Calculated properties

Q: What does r2SCAN+SOC give for the (010) surface of NbMo5 [C2/m] (6.7 Å film)?
A: The electron work function is 4.69 eV.

Task: estimate the DFT-PBEsol result for the (101) ScMo<sub>2</sub>Al<sub>4</sub> surface [I4/mmm] (slab thickness = 16.5 Å).
Answer: surface energy γ 1.96 J/m²

Q: What does TASK give for the (110) Ta<sub>2</sub>WMn surface [P4/mmm] (slab thickness = 8.8 Å) (remark: doubtful: a missing or small moment may come from starting with too little spin, or none)?
A: The electron work function is 4.44 eV.

Task: estimate the SevenNet-l3i5 (machine-learned potential) result for Zn substituting for Ni in L10 NiPt [P4/mmm] (1 in 16).
Answer: energy of substitution -1.09 eV

Q: What does DFT (LDA) give for the (110) LaZrPd<sub>2</sub> surface [P4/mmm] (slab thickness = 9.5 Å) (remark: doubtful)?
A: The electronic DOS in a window of about ±0.2 eV centered on the Fermi energy is 0.986 states/eV per atom.

Q: What does r2SCAN+D3(BJ) give for an ultrathin sheet of VTeSe<sub>4</sub> [C2/m] (4-layer slab)?
A: The electron work function is 5.68 eV.

Q: What does DFT-r2SCAN give for Al4GaB5P8As2 [Cm]?
A: The V/N is 16.3 A^3/atom.

Task: estimate the evGW@r2SCAN result for SbIn<sub>3</sub>S<sub>6</sub> [P2<sub>1</sub>/m] (remark: doubtful: the step to a band edge, which was taken from another method's bands, may not hold here).
Answer: calculated energy band gap 2.58 eV

Q: What does r2SCAN+D3(BJ) give for Re substituting for Ga in chalcopyrite AgGaSe2 [I-42d] (1 in 8) (remark: doubtful: it includes the strain energy of another functional's geometry)?
A: The energy of substitution is 3.55 eV.

Q: What does PET-MAD-S 1.6 (machine-learned potential) give for a neutral vacant Ga site (5-fold site) in BaPt<sub>2</sub>Ga<sub>2</sub> [P4/nmm] (30-atom simulation cell, with respect to the elemental phases)?
A: The energy of formation is 1.76 eV.

Task: estimate the PET-OMat-S (machine-learned potential) result for Fe<sub>2</sub>Cu<sub>4</sub>AlIn<sub>7</sub> [C2].
Answer: Hill shear modulus 24.20 GPa, aggregate Young's modulus Y (VRH) 65.11 GPa, highest Gamma-point phonon wavenumber of the calculated cell 306.7 1/cm, mixing energy relative to FeCu<sub>2</sub>Al<sub>4</sub> and FeCu<sub>2</sub>In<sub>4</sub> in the I4/mmm structure 13.57 meV/atom, Voigt-Reuss-Hill Poisson ratio ν<sub>VRH</sub> 0.345 and polycrystalline longitudinal sound velocity 3.616 km s⁻¹

Task: estimate the DFT-HSE06 result for a substitutional P impurity at the S site (next to 2 Cd and 2 Hg) in Cd<sub>2</sub>HgZnS<sub>4</sub> [P-4m2] (1 in every 16 substituted).
Answer: calculated occupied-unoccupied gap 0.000 eV

Task: estimate the r2SCAN+D3(BJ) result for Cs2K2OsO4 [C2/m].
Answer: largest on-site spin moment 0.951 μB

Task: estimate the DFT-r2SCAN result for Fr2KCdF6 [I4/m].
Answer: electronic DOS in a window of about ±0.4 eV centered on the Fermi energy 0.569 states/eV per atom

Q: What does r2SCAN+rVV10 give for a neutral vacant Ge site (site 2 of 2) in Zr<sub>2</sub>Ge [P31m] (supercell size: 27 atoms, chemical potential limit: Ge-rich)?
A: The energy of formation is 4.14 eV.

Q: What does HLE17 give for Ag<sub>2</sub>CuAl<sub>2</sub> [R3m]?
A: The electronic DOS in a window of about ±0.4 eV centered on the Fermi energy is 0.293 states/eV per atom.

Q: What does DFT-r2SCAN give for neutral antisite As on the S sublattice (site 1 of 2) in Sc<sub>8</sub>As<sub>4</sub>S<sub>3</sub> [C2/m] (30 atoms per supercell)?
A: The electronic DOS in a window of about ±0.4 eV centered on the Fermi energy is 0.388 states/eV per atom.

Task: estimate the vdW-DF-cx result for Au substituting for Mg in Mg2Pb5Se7 [P-1] (1 in 4) (remark: doubtful: it includes the strain energy of another functional's geometry).
Answer: energy of substitution 3.56 eV

Task: estimate the DFT-HSE06 result for Ag<sub>5</sub>Se<sub>2</sub>S [Imm2] (remark: doubtful: it includes the strain energy of another functional's geometry).
Answer: E<sub>form</sub> -0.05 eV/atom

Q: What does DFT-r2SCAN give for neutral antisite Zr on the Mo sublattice in Ti<sub>2</sub>Zr<sub>2</sub>MoC<sub>5</sub> [R3m] (40 atoms per supercell)?
A: The electronic DOS in a window of about ±0.4 eV centered on the Fermi energy is 0.225 states/eV per atom.

Q: What does DFT-HSE06 give for Sc<sub>3</sub>SiSe [P2<sub>1</sub>/m] (remark: doubtful: it includes the strain energy of another functional's geometry)?
A: The E<sub>form</sub> is -1.07 eV/atom.

Task: estimate the DFT-PBEsol result for CoPtNi<sub>2</sub>Al<sub>2</sub> [P4mm].
Answer: C13 188.1 GPa, C33 219.5 GPa, C44 144.9 GPa, largest on-site spin moment 1.224 μB, Voigt-Reuss-Hill Poisson ratio ν<sub>VRH</sub> 0.341 and polycrystalline longitudinal sound velocity 5.449 km s⁻¹

Task: estimate the DFT-r2SCAN result for the (010) Cu<sub>6</sub>Zn<sub>5</sub>Al surface [Cmmm] (slab thickness = 6.3 Å).
Answer: mean NN distance 2.507 angstrom, z<sub>max</sub> − z<sub>min</sub> of the slab's atomic positions 4.285 angstrom and min. internuclear distance 2.478 angstrom

Q: What does DFT-PBEsol give for Sc<sub>5</sub>PBi<sub>4</sub> [Immm]?
A: The electronic DOS in a window of about ±0.4 eV centered on the Fermi energy is 0.271 states/eV per atom.

Task: estimate the r2SCAN+rVV10 result for a substitutional As impurity at the Te site (site 2 of 3) in MoTe<sub>2</sub> (molybdenum ditelluride) [P-6m2] (4.17% As-doped).
Answer: largest on-site spin moment 0.233 μB

Task: estimate the rMS-RPBEl result for neutral antisite Sn on the Pb sublattice (site 2 of 4) in Pb<sub>2</sub>SnS<sub>2</sub>Te [P3m1] (36-atom simulation cell, with respect to the elemental phases) (remark: doubtful: it includes the strain energy of another functional's geometry).
Answer: energy of formation 0.18 eV

Task: estimate the HSE06+D3(BJ) result for a neutral native Ag interstitial in AgNCO [Cmcm] (32 atoms per supercell).
Answer: calculated largest energy gap near the Fermi level 2.422 eV and calculated occupied-unoccupied gap 0.000 eV
Experiment gives undoped AgNCO (Cmcm) an optical gap of 4.0 eV (optical).

Task: estimate the DFT-PBEsol result for Ti<sub>2</sub>TaNbO<sub>8</sub> [Immm].
Answer: electronic DOS in a window of about ±0.4 eV centered on the Fermi energy 0.527 states/eV per atom, spin polarization near E<sub>F</sub> 19.27 % and largest on-site spin moment 0.220 μB

Q: What does DFT-HSE06 give for Sn substituting for Bi in NiPtBi2O8 [P2/m] (1 in 4)?
A: The electronic DOS in a window of about ±0.4 eV centered on the Fermi energy is 0.085 states/eV per atom, the spin polarization near E<sub>F</sub> is 60.54 %, the total magnetization of the cell is 3 μB and the largest on-site spin moment is 1.462 μB.

Q: What does r2SCAN+rVV10 give for a neutral Nb-on-Ni antisite in NbNi2Si2 [I4/mmm] (25-atom cell)?
A: The electronic DOS in a window of about ±0.4 eV centered on the Fermi energy is 0.461 states/eV per atom.

Q: What does PET-OMat-S (machine-learned potential) give for neutral antisite Ge on the Si sublattice in HfGeSiN<sub>4</sub> [I2<sub>1</sub>2<sub>1</sub>2<sub>1</sub>] (28-atom simulation cell, with respect to the elemental phases)?
A: The energy of formation is 2.56 eV.

Task: estimate the PBE0-1/3 result for Au<sub>4</sub>Mg<sub>2</sub>SiGeS<sub>6</sub>Se<sub>2</sub> [Cm].
Answer: calculated energy band gap 2.79 eV